orthorhombic Si2GeSn (Fmm2, No. 42) (under an applied pressure of 3 GPa) was studied in DFT (LDA), where its cell volume per atom equals 23.8 Å^3/atom.

Within PET-OMat-S (machine-learned potential), HfSnO4 (P21/c) is found to have a cell volume per atom of 12.7 Å^3/atom.

tetragonal Sc3Ni2Zn (P4/mmm, No. 123) was studied in DFT-PBEsol, where its cell volume per atom equals 16.1 Å^3/atom.

CaZnSbH (P3m1) was studied in MS0, where its cell volume per atom equals 19.6 Å^3/atom.

tetragonal AgGa3As2Te2 (P-4m2, No. 115) was studied in DFT (LDA), where its cell volume per atom equals 25.4 Å^3/atom.

ZrPdCuSn (F-43m) was studied in TM, where its cell volume per atom equals 17.0 Å^3/atom.

In experiments on NbN (P-6m2), the volume is 10.44 Å³/atom (diffraction). WC-type niobium mononitride was studied in DFT-HSE06, where its cell volume per atom equals 10.7 Å^3/atom.

Within DFT-r2SCAN, cubic LiVF6 (Fm-3m, No. 225) is found to have a cell volume per atom of 13.5 Å^3/atom.